Calculated properties

Task: estimate the DFT-PBEsol result for a neutral Se vacancy defect (VSe) in a sheet of tungsten diselenide (cell size N_atoms = 36).
Answer: thickness between the outermost atoms 3.527 Å, mean outward NN displacement Δr around the defect -0.050 Å and maximum atomic displacement in the host lattice 0.150 Å

Task: estimate the HSE06@PBE result for low cristobalite (silica).
Answer: calculated min. direct gap 7.431 eV
Experiment gives SiO2 (P42/mnm) an optical gap of 8.75 eV (single crystal, 290 K, optical absorption threshold).

Q: What does DFT-r2SCAN give for CuGaAl4O8 in F-43m?
A: The density of states within about 0.4 eV of the Fermi energy is 0.037 states/eV per atom.

Task: estimate the TPSS result for Li on the Ag site (LiAg) in AgMg2GaS4 in Pmn21 (1 in every 4 substituted).
Answer: calculated largest energy gap near the Fermi level 2.607 eV and calculated energy separation between the highest filled and lowest empty states 2.607 eV

Task: estimate the DFT-PBE result for a KYS2(11-20) slab in R-3m (film thickness 6.1 Å).
Answer: calculated min. direct gap 1.811 eV

Q: What does vdW-DF2 give for chromium tribromide in R-3?
A: The magnetization M is 0.75 μB per atom.
Measurements on it find a saturation moment per atom of 0.75 μB (extrapolated to 0 K).

Task: estimate the DFT-PBEsol result for the (001) surface of La2SO6 in C2/c (11.9 Å film).
Answer: surface energy γ 0.79 J/m2

Task: estimate the HSE06@PBE result for a sheet of WS2 in P63/mmc (4 layers).
Answer: calculated min. direct gap 2.381 eV
Measurements on bulk WS2 (P63/mmc) find a smallest direct gap of 2.0 eV (300 K, A exciton transition energy, exciton binding not added).

Q: What does DFT-PBEsol give for a neutral Cu vacancy defect (VCu) in RuCuAl4 in P4/mmm (relative to the pure elements, supercell of 24 atoms)?
A: The formation energy E_f is 1.10 eV.

Q: What does DFT-r2SCAN give for P on the C site (PC) in CSi5 in C2/m (1 in every 6 substituted)?
A: The density of states within about 0.4 eV of the Fermi energy is 0.088 states/eV per atom.

Task: estimate the PBE+D3(BJ) result for a GeSiN2O(100) slab in P21 (film thickness 9.6 Å).
Answer: valence band maximum below the vacuum level 6.77 eV

Task: estimate the rSCAN result for Ta on the Ti site (TaTi) (site 2 of 3) in Ti3NbC2 in Imm2 (16.7% Ta doping).
Answer: density of states within about 0.4 eV of the Fermi energy 0.606 states/eV per atom

Task: estimate the DFT-PBEsol result for a MnP-type platinum silicide(010) slab (film thickness 9.0 Å).
Answer: average distance from each atom to its closest neighbor 2.378 Å, distance between the top and bottom atomic planes of the slab 7.173 Å and shortest interatomic distance d_min 2.337 Å

Task: estimate the HSE06@PBE result for a two-dimensional structure of WSSe in R3m (2-layer stack) (remark: doubtful).
Answer: CBM depth below vacuum 2.95 eV

Q: What does DFT-PBEsol give for the (110) surface of Sc3Al2N5 in I4/mmm (4.3 Å film)?
A: The calculated energy band gap is 1.20 eV.

Q: What does rVV10 give for a sheet of γ-GaSe in R3m (3 layers)?
A: The CBM depth below vacuum is 4.62 eV.
In the lab, GaSe (phase not stated) shows an electron affinity of 3.35 eV.

Task: estimate the DFT (LDA) result for a WNb(010) slab in Cmmm (film thickness 18.2 Å) (remark: doubtful: it includes the strain energy of another functional's geometry).
Answer: surface energy γ 3.01 J/m2

Q: What does DFT-r2SCAN give for Al on the Si site (AlSi) (site 2 of 6) in SnGeSi3 in R3m (1 in every 18 substituted) (remark: doubtful)?
A: The density of states within about 0.4 eV of the Fermi energy is 0.097 states/eV per atom.

Q: What does DFT-PBE give for a Na2Au2TeSe(010) slab in Amm2 (film thickness 4.7 Å)?
A: The surface energy γ is 0.18 J/m2.

Task: estimate the DFT-PBE result for the (110) surface of 3C-SiC in F-43m (10.8 Å film, hydrogen-capped).
Answer: distance between the slab's top and bottom atomic planes, not counting H 9.258 Å and shortest distance between non-H atoms 1.874 Å

Q: What does PET-OMAD-S (machine-learned potential) give for Sc2Ge2S5 in P-3m1 (remark: doubtful: it includes the strain energy of another functional's geometry)?
A: The E_f is -1.16 eV atom⁻¹.

Task: estimate the DFT-PBEsol result for a Cd3SeS2(100) slab in Imm2 (film thickness 6.3 Å).
Answer: CBM depth below vacuum 4.13 eV

Task: estimate the GFN1-xTB (tight binding) result for Bi on the Se site (BiSe) (next to 3 Nb) in NbWSe4 in P-6m2 (6.25% Bi doping).
Answer: density of states within about 0.4 eV of the Fermi energy 0.602 states/eV per atom

Q: What does rev-vdW-DF2 give for WMoSe3Te in P3m1?
A: The calculated largest energy gap near the Fermi level is 0.405 eV and the calculated energy separation between the highest filled and lowest empty states is 0.405 eV.

Task: estimate the DFT-PBE result for Ca2Be4As3P in Cm (remark: doubtful).
Answer: electron effective mass 0.46 m_0

Task: estimate the DFT-PBE result for a neutral P-on-N antisite in Al6PN2As3 in P31m (36-atom cell).
Answer: calculated energy separation between the highest filled and lowest empty states 0.000 eV

Task: estimate the MACE-MPA-0 (machine-learned potential) result for HfTiGe2Si2 in F222.
Answer: Hill shear modulus 89.10 GPa and isotropic Young's modulus in the Voigt–Reuss–Hill (VRH) scheme 221.8 GPa

Q: What does DFT-PBEsol give for an aluminum tantalate(100) slab in C2/m (film thickness 11.6 Å)?
A: The calculated energy band gap is 3.91 eV.

Q: What does PBE+D3(BJ) give for Zn substituting for Cd in CdCl2 in C2/m (1 in 12)?
A: The substitutional energy is 0.11 eV.

Task: estimate the MEAM (force field) result for the (001) surface of Fe2Co in Fmmm (12.1 Å film).
Answer: surface energy γ 2.41 J/m2

Q: What does PBE+D3(BJ) give for a neutral Se-on-Pt antisite (site 1 of 4) in Pt4SSe3Te4 in P3m1 (36-atom cell)?
A: The mean outward NN displacement Δr around the defect is 0.162 Å and the maximum atomic displacement in the host lattice is 0.195 Å.

Q: What does rSCAN give for a cubic strontium fluoride(111) slab (film thickness 13.5 Å)?
A: The calculated energy band gap is 7.07 eV.